DFT results

AgCuBr6 in P312, No. 149 | LAK | density of electronic states g(E) within roughly 0.2 eV on either side of the Fermi level 1.208 states/eV per atom
Ba2Au6In in Fm-3m, No. 225 | MS2 (remark: doubtful) | density of electronic states g(E) within roughly 0.2 eV on either side of the Fermi level 0.265 states/eV per atom
PtCu3 in Pm-3m | DFT-PBEsol | density of electronic states g(E) within roughly 0.2 eV on either side of the Fermi level 0.474 states/eV per atom
HoAl2 in Fd-3m, No. 227 | PBEsol+SOC (remark: not the ground state) | density of electronic states g(E) within roughly 0.2 eV on either side of the Fermi level 1.594 states/eV per atom | largest on-site spin moment 3.450 μB | maximum absolute m_orb over all atomic sites 3.761 μB; vs observed: ordered moment 8.6 μB (for Ho, polarized neutron diffraction)
LaRhP in I41md, No. 109 | PBEsol+U+SOC | density of electronic states g(E) within roughly 0.2 eV on either side of the Fermi level 0.561 states/eV per atom
SrIn in Pm-3m, No. 221 | DFT-PBEsol | density of electronic states g(E) within roughly 0.2 eV on either side of the Fermi level 0.578 states/eV per atom | mean Fermi speed 7.352 10⁵ m/s | GH 19.96 GPa | VRH Young's modulus 49.40 GPa | relative energy vs. the R-3m polymorph -109.6 meV per atom | ν (Hill average) 0.238
Mn2Ta2CSi2 in I4/mmm, No. 139 | DFT-PBEsol | density of electronic states g(E) within roughly 0.2 eV on either side of the Fermi level 0.693 states/eV per atom | spin polarisation in the vicinity of the Fermi level -24.51 % | GH 121.8 GPa | VRH Young's modulus 311.1 GPa | single-crystal elastic constant C11 417.1 GPa | single-crystal elastic constant C12 183.4 GPa
VNbSe2Te2 in P-6m2, No. 187 | rev-vdW-DF2 | density of electronic states g(E) within roughly 0.2 eV on either side of the Fermi level 0.758 states/eV per atom | spin polarisation in the vicinity of the Fermi level 4.41 % | largest on-site spin moment 0.849 μB